Simulation summary

## Ta2MoBAs in Cmcm
r2SCAN+rVV10 results
volume per atom: 15 Å3/atom

## CuKS4TiZn in Ama2, No. 40
r²SCAN results
volume per atom: 24 Å3/atom

## α-GeN2Sr2
r²SCAN results
volume per atom: 19 Å3/atom
measured: volume 18.74 Å³/atom (diffraction)

## HfBi in P4/nmm
optB86b-vdW results
volume per atom: 26 Å3/atom

## Ag4Bi4Ca4ClGe4H3O3Se14 in P2_1/m, No. 11
r2SCAN+rVV10 results
volume per atom: 22 Å3/atom

## BiCa2O6Ta in R3, No. 146
r²SCAN results
volume per atom: 14 Å3/atom

## Mg4O5Zn in Cmcm, No. 63
r²SCAN results
volume per atom: 11 Å3/atom

## La5Ir2O12 in C2/m
r²SCAN results
volume per atom: 15 Å3/atom

## Cs2Cu3O4 in C2/m, No. 12
r2SCAN+U+rVV10 results
volume per atom: 18 Å3/atom

## Sr8ZrTi6TeO24 in P-1
r2SCANh results
volume per atom: 12 Å3/atom

## PrRhTe in F-43m, No. 216
r2SCANh results
volume per atom: 25 Å3/atom

## Ac4FeGa3O12 in R-3c, No. 167
r2SCAN+U results
volume per atom: 12 Å3/atom